DFT results

Crystal	Space group	Case	Method	Remark	Result	lab value
monoclinic C9GdHf16N36V	Cm, #8	-	r2SCAN meta-GGA	-	bulk modulus 172 GPa	-
tetragonal Ba2In2Pd3PtTl2(102) slab	P-4m2, #115	-	r2SCAN meta-GGA	-	γ_surf 0.75 J/m2	-
Hf2Os4AlSb	P4/mmm	(211) surface	r2SCAN meta-GGA	may be polar	γ_surf 2.71 J/m2	-
orthorhombic B2CaRh2	Fddd, #70	-	r2SCAN meta-GGA	-	average volume per atom 14.4 Å³ per atom	volume = 14.29 Å³/atom (diffraction)
CsGd2AlTa2O10	P21/c	-	HSE06 hybrid DFT	-	calculated direct band gap 4.96 eV	-
YGa2	I41/amd	-	r2SCAN meta-GGA	-	density 6.06 g/cm^3; energy above the convex hull of competing phases 14 meV per atom; cohesive energy (E_coh) 4.03 eV per atom; total density of states (TDOS) at EF 0.43 per eV per atom	-
Ta2CN2H2	R-3m	-	r2SCAN+D4	-	G-modulus 79 GPa; Young's modulus 188 GPa	-
monoclinic FeMg2MoN4	Pc, #7	-	r2SCAN meta-GGA	-	magnetization M 0.00 μB per atom	-